DFT results

With HSE06 hybrid DFT, we obtain for K2Ge3O7 [No. 15] a calculated lowest direct bandgap of 4.44 eV. With r2SCAN meta-GGA, we obtain for Sn2InBr5 [No. 140] (remark: or more) an effective electron mass mn* in the direction of largest mass of 50 m_e. With r2SCAN+rVV10, we obtain for GaFeAg2Te4 [No. 115] a formation enthalpy of -0.14 eV/atom. With r2SCAN meta-GGA, we obtain for TaCaN2 [No. 194] a calculated density of 8.64 g/cc, an E_coh of 6.28 eV/atom and a DOS at the Fermi level of 0.281 per eV per atom. With r2SCAN meta-GGA, we obtain for Al3Ge5Si2As2 [No. 156] a cell volume per atom of 22.5 A^3/atom. With r2SCAN meta-GGA, we obtain for LaBr4O4Cl [No. 2] a high-frequency relative permittivity of 4.31. With the Wannier-Mott model (on r2SCAN's masses and permittivity), we obtain for Cu2InGaS4 [I-42m] an exciton radius in the hydrogenic Wannier-Mott model of 44.8 Å and an exciton binding energy Eb (Wannier–Mott model) of 0.020 eV. With r2SCAN with spin-orbit coupling, we obtain for CuZnTeI [I212121] a r²SCAN linear spin-splitting constant α_VBM of 0.19 eV Å and a ΔE_valley (VBM, r2SCAN) of 0.000 meV. With r2SCAN+rVV10, we obtain for CdRh2La2 [No. 127] a cell volume per atom of 22.9 A^3/atom. Calculations on Li4ZnTeO6 [C2] with r2SCAN meta-GGA yield a cell volume per atom of 9.3 A^3/atom. With r2SCAN+D4, we obtain for PtNb2Se6 [No. 12] a calculated density of 7.02 g/cc, a decomposition energy (negative if stable) of 5 meV/atom and a DOS at the Fermi level of 0.17 per eV per atom. Calculations on Cd7Sc [No. 63] with r2SCAN meta-GGA yield an electron velocity at the Fermi level of 5.91 10⁵ m/s. Calculations on CuSiSe2Br [No. 31] with r2SCAN+D4 yield a calculated density of 4.58 g/cc and a decomposition energy (negative if stable) of 26 meV/atom. With r2SCAN+rVV10, we obtain for gallium monoxide [No. 61] a calculated density of 5.04 g/cc, a decomposition energy (negative if stable) of -7 meV/atom and an E_coh of 4.74 eV/atom. With r2SCAN+D4, we obtain for SbCO2I3 [No. 155] a cell volume per atom of 30.8 A^3/atom. Calculations on YSeBr [Pmmn] with DD-r2SCANH with spin-orbit coupling yield a smallest vertical gap relative to the band gap Eg, both from DD-r2SCANH of 0.00 eV. With r2SCAN meta-GGA, we obtain for PdMgRa2H6 [No. 225] a cell volume per atom of 14.4 A^3/atom. With r2SCAN meta-GGA, we obtain for Ni3PS4 [No. 121] (ISPIN = 1) a cell volume per atom of 15.8 A^3/atom. Calculations on MoW2Rb6O12 [No. 12] with HSE06, on the structure from r2SCAN yield an ion-clamped dielectric constant from the HSE06 hybrid functional of 2.51. With HSE06 hybrid DFT, we obtain for LaMgGeH [P4/nmm] a cell volume per atom of 18.9 A^3/atom. With r2SCAN meta-GGA, we obtain for Li3Pt3H4 [P-3m1] a magnetic moment per atom of 0.00 μ_B/atom. With HSE06 with spin-orbit coupling, we obtain for BiPoI [No. 164] a HSE06+SOC band gap of 0.00 eV, an E_inv (HSE06, negative for inverted bands) of -0.29 eV and a topologically nontrivial band gap calculated with HSE06 of 0.00 eV. Calculations on Cs2SiAs2 [Ibam] with r2SCAN+rVV10 with independent particles and HSE06's gap, where absorption reaches 1 per μm (remark: by direct transitions alone, 0.49 eV above the indirect gap) yield a photon energy at α = 1 × 10⁴ cm⁻¹ of 2.27 eV. With DFT (PBEsol), we obtain for MgPt [P4/mmm] a phonon-limited resistivity along the most conductive direction at 300 K of 2.11 uOhm cm, a maximum-to-minimum directional resistivity ratio of 1.39, a phonon-limited electrical resistivity at 77 K from the Ziman formula of 0.49 uOhm cm, a relative temperature coefficient of the electron-phonon resistivity, d(ln ρ)/dT, at 300 K of 0.36 % per K, a Drude relaxation time at 300 K of 36.9 fs and a Drude plasma frequency ωp from PBEsol of 7.16 eV. Calculations on RuLu [No. 221] with DFT-LDA yield a cell volume per atom of 17.1 A^3/atom. In experiments on it, the volume is 18.45 Å³/atom (diffraction). Calculations on strontium hydride fluoride [No. 216] with HSE06 hybrid DFT yield a calculated lowest direct bandgap of 6.01 eV. With r2SCAN+D4, we obtain for TiLi2S3 [No. 12] a calculated EP at the smallest direct gap of 0.00 eV. Calculations on BiSbSe2S [No. 156] with r2SCAN, of the electrons alone, at long wavelengths yield a refraction index of 3.816 and a birefringence Δn of 1.256. Calculations on titanium oxydibromide [No. 44] with r2SCAN+rVV10 with independent particles and HSE06's gap, at long wavelengths yield a Δn(ω→0) in the IPA of 0.148 and an independent-particle refractive index in the long-wavelength limit of 2.25. Calculations on Ti4ReGa3 [I4/mcm] with DFT (PBE) yield a formation enthalpy of -0.41 eV/atom. Calculations on Cs2AgGaF6 [Fm-3m] with HSE06 hybrid DFT yield a calculated band gap of 4.88 eV. Calculations on PbBaI [No. 129] with r2SCAN meta-GGA yield a photon-energy span of the optically clear window above the lowest-lying plasmon mode of 0.00 eV, a hyperbolic window width ΔE of 1.83 eV, a C* of 28, a CIELAB lightness of 70, a color coordinate a* of 13 and a b* component in CIE L*a*b* color space of 24.